DFT results

formula, space group, case, measured, method, remark, result
TiCu, C2/m, -, -, PBE, -, density of states within about 0.2 eV of the Fermi level 1.245 states/eV per atom; spin polarisation near the Fermi level 0.57 %; largest spin moment on one atom 0.514 μB
Fe3Mn2Ni5, P2/m, +1.5% biaxial strain in the (001) plane, -, PBE, -, "density of states within about 0.2 eV of the Fermi level 0.729 states/eV per atom; spin polarisation near the Fermi level -41.96 %; largest spin moment on one atom 3.357 μB; energy relative to the unstrained cell 4.216 meV/atom; mean in-plane stress, positive in tension 3.651 GPa"
GeS4Sb2, R-3m, -, -, rev-vdW-DF2, -, density of states within about 0.2 eV of the Fermi level 0.389 states/eV per atom; energy relative to the I-4m2 structure 130.2 meV/atom
Co3Fe5Ni2, Cmmm, +1% biaxial strain in the (001) plane, -, PBEsol, -, "density of states within about 0.2 eV of the Fermi level 1.066 states/eV per atom; spin polarisation near the Fermi level -51.66 %; largest spin moment on one atom 2.548 μB; energy relative to the unstrained cell 0.082 meV/atom; mean in-plane stress, positive in tension 0.044 GPa"
AlO3V, R-3, -3% biaxial strain in the (0001) plane, -, PBE, -, density of states within about 0.2 eV of the Fermi level 0.455 states/eV per atom; spin polarisation near the Fermi level 87.23 %; largest spin moment on one atom 1.569 μB
AlInN4Zr2, Cmmm, -, -, PBEsol, -, density of states within about 0.2 eV of the Fermi level 0.261 states/eV per atom
AlGaIn2Se6, R3, -1.5% uniaxial strain along [11-20], -, PBE, "doubtful: the k-mesh, or the interpolation on it, may be too coarse", density of states within about 0.2 eV of the Fermi level 0.017 states/eV per atom
AlBNP, Cm, -0.5% uniaxial strain along [001], -, revPBE, -, "density of states within about 0.2 eV of the Fermi level 0.132 states/eV per atom; energy relative to the unstrained cell 0.234 meV/atom; uniaxial stress, positive in tension -1.109 GPa"
Fe2Ni3Ru3, Pmmm, +1.2% uniaxial strain along [010], -, PBEsol, -, "density of states within about 0.2 eV of the Fermi level 1.103 states/eV per atom; spin polarisation near the Fermi level 2.37 %; largest spin moment on one atom 2.362 μB; energy relative to the unstrained cell 1.267 meV/atom; uniaxial stress, positive in tension 2.772 GPa"
Ru4Co3Ni, P4/mmm, on the lattice of Fe4Co3Ni, -, PBEsol, -, density of states within about 0.2 eV of the Fermi level 1.522 states/eV per atom; spin polarisation near the Fermi level -45.48 %; largest spin moment on one atom 1.301 μB
AlBPSb, Pmm2, -, -, revPBE, -, density of states within about 0.2 eV of the Fermi level 0.287 states/eV per atom; mean Fermi velocity 5.092 10⁵ m/s
TaNbMo2P4, P3m1, +5.4% shear strain between [1-100] and [0001], -, PBEsol, -, density of states within about 0.2 eV of the Fermi level 0.456 states/eV per atom; energy relative to the unstrained cell 26.37 meV/atom; shear stress 10.35 GPa
AsNb4P3, C2, -, -, LDA, doubtful, density of states within about 0.2 eV of the Fermi level 0.114 states/eV per atom
Co4NbTi, F-43m, +1.5% biaxial strain in the (110) plane, -, PBEsol, -, "density of states within about 0.2 eV of the Fermi level 1.553 states/eV per atom; energy relative to the unstrained cell 7.275 meV/atom; mean in-plane stress, positive in tension 6.570 GPa"
CuTi3, Pm-3n, -, -, r2SCAN, "doubtful: the average over energy may be far from the value at the Fermi level itself, and can even change the other way", density of states within about 0.2 eV of the Fermi level 1.147 states/eV per atom
gamma′-AlNi3, Pm-3m, +1.6% uniaxial strain along [001], "unstrained AlNi3 (cubic Cu3Au type (L1_2), Pm-3m): ordered moment = 0.075 μB (for Ni, magnetisation)", PBE, -, density of states within about 0.2 eV of the Fermi level 0.886 states/eV per atom; mean Fermi velocity 2.394 10⁵ m/s; spin polarisation near the Fermi level -38.59 %; largest spin moment on one atom 0.245 μB